Calculated properties

According to WC, Cd5Al2 (space group C2/c) has a theoretical energy band gap of 0.00 eV. At the DFT-HSE06 level, Fe₃Pd₄ (space group R3, No. 146) shows a theoretical energy band gap of 0.00 eV. According to DD-r2SCANH, C22H12N2O2S (space group P-1) (at 0.5 GPa) has a theoretical energy band gap of 2.37 eV. At the DFT-HSE06 level, orthorhombic CaVO₃ (space group Pnma, No. 62) shows a theoretical energy band gap of 0.00 eV. At the DFT-HSE06 level, Hf₃B₄ (space group Immm, No. 71) shows a theoretical energy band gap of 0.00 eV. According to LC-ωPBE, MgZn₂SeTe₂ (space group P3m1, No. 156) has a theoretical energy band gap of 6.13 eV. At the mTASK level, zinc-blende gallium(III) nitride (+1.6% [110] uniaxial strain) shows a theoretical energy band gap of 2.53 eV. When unstrained GaN (zincblende, F-43m) is measured, the band gap is 3.23 eV (direct, modulated photoreflectance). According to DFT-HSE06, InGa₂Al₃P₆ (space group R3, No. 146) has a theoretical energy band gap of 2.29 eV. According to PBEsol0, Mg4La4N4SO3 (space group Cm) (+3% biaxial strain in the (001) plane) has a theoretical energy band gap of 2.35 eV. At the DD-RSH-CAM level, C₂H₈MnN₂O₄Te₂ (space group P2₁/c, No. 14) (P = 8 GPa) shows a theoretical energy band gap of 3.39 eV. At the DFT-HSE06 level, WV2O6 (space group C2) (no spin) shows a theoretical energy band gap of 0.00 eV. At the DFT-r2SCAN level, KCuIn₂Se₄ (space group I-42m, No. 121) shows a theoretical energy band gap of 0.15 eV. At the evGW0@r2SCAN level, wolframite-type scandium orthotantalate (space group P2/c, No. 13) (-2.4% [010] uniaxial strain) shows a theoretical energy band gap of 6.38 eV. According to rMS-RPBEl, In₂Al₄N₃As₃ (space group P3m1, No. 156) (shear strain of +1.5% between the [0001] and [1-100] directions) has a theoretical energy band gap of 0.00 eV. According to DFT-HSE06, lithium triniobate (LiNb₃O₈) (space group P2₁/c, No. 14) has a theoretical energy band gap of 4.63 eV. As measured, it has a band gap of 3.71 eV (powder, diffuse reflectance). At the rev-vdW-DF2 level, TiCr₅In₂ (space group P-4m2, No. 115) shows a theoretical energy band gap of 0.00 eV. At the HSE06+D3(BJ) level, C₁₄H₁₀Ga₂Cl₄O₄ (space group P-1, No. 2) shows a theoretical energy band gap of 4.13 eV. According to DFT-HSE06, RbCl3 (space group R-3m) (on the lattice of KCl3) has a theoretical energy band gap of 3.92 eV. According to TPSS, WSi (space group P213) (+4.5% uniaxial strain along [111], other dimensions held) has a theoretical energy band gap of 0.00 eV. At the DFT-HSE06 level, Ge6Se5Te (space group C2/m) shows a theoretical energy band gap of 0.40 eV. According to DD-PBE0, C₄H₃BrN₂ (space group P2₁/c, No. 14) (P = 6 GPa) has a theoretical energy band gap of 4.93 eV. According to DFT (LDA), C₄H₁₀N₂Se₄ (space group P2₁/c, No. 14) has a theoretical energy band gap of 0.00 eV. According to DFT-HSE06, BaPt₃Cu₂ (space group P6/mmm, No. 191) (+2.4% [0001] uniaxial strain) has a theoretical energy band gap of 0.00 eV. At the HSE12+SOC level, Mo₂Co (space group I4/mcm, No. 140) shows a theoretical energy band gap of 0.00 eV.